According to r²SCAN+rVV10, C4H10N4O6 (P2_1/c) has a volume of 8 Å³ per atom. Experiment gives C4H10N4O6 (P21/c) a volume of 8.86 Å³/atom (80 K, diffraction).